[PBE] wurtzite ZnS (P6_3mc): hole mass (harmonic mean over directions) = 0.436 m_e; vs measured: hole mass = 1.4 m_e (along c, top)
[GW (G0W0@PBE)] Sc2Ge2Te5 (P-3m1): calculated smallest direct gap = 1.029 eV